Simulation summary

At the AM05 level, a two-dimensional crystal of ZnGeO2 (remark: doubtful) shows an ionization potential (IP) of 4.7 eV.
According to HSE06@PBE, the (0001) surface of hexagonal diamond (C) (10.4 Å thick hydrogen-passivated film) has an ionization potential (IP) of 3.8 eV.
At the r²SCAN+rVV10 level, a two-dimensional crystal of monoclinic Bi5SbSeTe8 [Cm] (number of layers: 1) shows an ionization potential (IP) of 5.4 eV.
According to HSE06@PBE, the (10-10) surface of wurtzite ZnO [P63mc] (film thickness 5.6 Å) has an ionization potential (IP) of 7.4 eV. Experiment gives the (10-10) surface of ZnO (P63mc) an ionisation energy of 7.82 eV ((10-10) face).
At the PBE+D3 level, the (100) surface of tetragonal SiO2 [I41/amd] (film thickness 7.0 Å) shows an ionization potential (IP) of 7.1 eV. When SiO2 (amorphous) is measured, the ionisation energy is 9.4 eV.
At the LDA level, the (10-10) surface of trigonal SiGe5C6 [P31m] (film thickness 4.8 Å) shows an ionization potential (IP) of 5.0 eV.
According to r²SCAN, the (100) surface of orthorhombic In5N4As [Imm2] (film thickness 7.3 Å) has an ionization potential (IP) of 5.2 eV.
At the HSEsol level, the (100) surface of In2AsSb [Pmn21] (4.5 Å film) shows an ionization potential (IP) of 5.4 eV.